Calculated properties

Q: What does hybrid DFT (HSE06) give for Bi2O2S (P-3m1) (+2% biaxial strain in the (0001) plane)?
A: The theoretical band gap is 2.32 eV.

Measurements on CsHF2 (I4/mcm) find a formation enthalpy of -903.9 kJ/mol (298.15 K).
Task: estimate the DFT (LDA) result for CsHF2 (R-3m, No. 166) (remark: doubtful: it includes the strain energy of another functional's geometry).
Answer: formation energy -2.49 eV per atom

Q: What does DFT (r2SCAN) give for Al3GaP2As2 (Pmm2, No. 25) (at 6 GPa) (remark: without LO-TO splitting)?
A: The highest zone-center phonon is 477 cm⁻¹.

Q: What does hybrid DFT (HSE06) give for Zn4BeSSe4 (R3m, No. 160)?
A: The lowest optical phonon at the zone centre (negative if imaginary) is 41.17 cm⁻¹.

Task: estimate the DFT (r2SCAN) result for ZnGa2SSe3 (P1).
Answer: volume 23.4 Å³ per atom

Task: estimate the PET-OMat-S (machine-learned potential) result for CoYLa (Immm, No. 71) (at 2 GPa).
Answer: lowest optical phonon at the zone centre (negative if imaginary) 32.23 cm⁻¹

Q: What does rVV10 give for PtSn2SSe5 (P3m1, No. 156)?
A: The volume is 24.5 Å³ per atom.

Task: estimate the AM05 result for PbTe2 (I4/mcm, No. 140).
Answer: density of states within about 0.4 eV of the Fermi level 0.215 states/eV per atom

Q: What does DFT (r2SCAN) give for Ca4SbCl5 (Immm, No. 71)?
A: The static dielectric constant is 9.7.

Task: estimate the N12 result for TiZnCu2S4 (I-42m, No. 121).
Answer: volume 18.4 Å³ per atom

Q: What does hybrid DFT (HSE06) give for Rh2Ru4WTa (C2/m, No. 12)?
A: The formation energy is -0.30 eV per atom.

Q: What does DFT-PBEsol give for CoAuP (F-43m, No. 216)?
A: The elastic Debye temperature is 242.0 K.

Q: What does BEEF-vdW give for GaMnP2O8 (C2, No. 5)?
A: The formation energy is -2.07 eV per atom.

Q: What does PET-OMat-S+D3(BJ) (machine-learned potential) give for Al5As4Sb (I-4m2, No. 119) (+1% uniaxial strain along [001])?
A: The mean lattice thermal conductivity at 300 K is 32.41 W/(m K), the lattice thermal conductivity across the c axis at 300 K is 38.51 W/(m K) and the mean lattice thermal conductivity at 300 K with a single isotope of each element is 32.62 W/(m K).

Q: What does r²SCAN+D3(BJ) give for HfVSe4 (P2/m)?
A: The lowest optical phonon at the zone centre (negative if imaginary) is 85.76 cm⁻¹.

Q: What does hybrid DFT (HSE06) give for CdSnSb2 (I-42d) (-1.2% biaxial strain in the (100) plane)?
A: The theoretical smallest direct gap is 0.210 eV, the energy relative to the unstrained cell is 1.938 meV/atom and the mean in-plane stress, positive in tension is -0.751 GPa.

Q: What does DFT (r2SCAN) give for Nb2TiN (P4/nmm, No. 129) (on the lattice of HfNb2N) (remark: without LO-TO splitting)?
A: The highest zone-center phonon is 610 cm⁻¹.

Task: estimate the DFT (r2SCAN) result for Zn3Mg3S2Te4 (P3m1, No. 156) (remark: without LO-TO splitting).
Answer: highest zone-center phonon 379 cm⁻¹

Task: estimate the DFT (r2SCAN) result for MgBa3Se4 (Pm-3m, No. 221).
Answer: volume 33.7 Å³ per atom

Q: What does PET-OMat-S (machine-learned potential) give for SnCdAsSb (R3m, No. 160)?
A: The bulk modulus is 37 GPa.

Q: What does DFT-PBEsol give for Bi4Se3O4 (Amm2, No. 38)?
A: The volume is 19.4 Å³ per atom.

Task: estimate the DFT (LDA) result for LiNaK2SSe (Pmm2, No. 25).
Answer: volume 23.5 Å³ per atom

Task: estimate the mTASK result for HgNaSbS4 (I-4, No. 82).
Answer: electron effective mass 0.96 electron masses

Task: estimate the DFT-PBEsol result for IrFe4 (I4/m, No. 87) (+1% uniaxial strain along [110]).
Answer: magnetic moment 2.04 μB per atom

Experimentally, CaMn2P2 (P-3m1) has an ordered moment of 4.2 μB (single crystal, for Mn, 6 K, single-crystal neutron diffraction).
Task: estimate the hybrid DFT (HSE06) result for CaMn2P2 (I4/mmm).
Answer: density of states within about 0.4 eV of the Fermi level 0.231 states/eV per atom, spin polarisation near the Fermi level 2.84 % and largest spin moment on one atom 1.950 μB

Task: estimate the MACE-MPA-0 (machine-learned potential) result for Cu4CdSrO6 (Pmm2, No. 25) (+3.6% biaxial strain in the (001) plane, other dimensions held).
Answer: lowest optical phonon at the zone centre (negative if imaginary) 48.48 cm⁻¹

Task: estimate the PET-MAD-S 1.6 (machine-learned potential) result for Sr3BN3 (P4/mmm, No. 123).
Answer: volume 17.6 Å³ per atom

Q: What does vdW-DF3-opt1 give for NbTaSi (Fmmm, No. 69)?
A: The formation energy is -0.55 eV per atom.

Q: What does hybrid DFT (HSE06) give for CuAgV2 (P4mm, No. 99) (remark: doubtful: it includes the strain energy of another functional's geometry)?
A: The formation energy is 0.24 eV per atom.

Task: estimate the hybrid DFT (HSE06) result for CaRbCsI4 (I4mm, No. 107).
Answer: theoretical band gap 4.65 eV

Task: estimate the DFT (LDA) result for BiAg2Cs (Pmmn, No. 59) (on the lattice of CsNa2Bi).
Answer: density of states within about 0.4 eV of the Fermi level 0.186 states/eV per atom

Q: What does DFT-PBEsol give for Mg4GeTe3S2 (Cm, No. 8)?
A: The lowest optical phonon at the zone centre (negative if imaginary) is -84.45 cm⁻¹.